Calculated properties

hexagonal PtCu3 [No. 187]
functional: PET-OMat-S (machine-learned potential)
volume: 13 Å³/atom

rock-salt ScN [Fm-3m], +0.8% uniaxial strain along [110]
functional: DFT (LDA)
volume: 11 Å³/atom
lab value: unstrained ScN (Fm-3m): volume 11.39 Å³/atom (diffraction)

orthorhombic WMoNSi [No. 25]
functional: SevenNet-0 (machine-learned potential)
volume: 13 Å³/atom

tetragonal GaAl3N4 [No. 121]
functional: PBE+D3
volume: 11 Å³/atom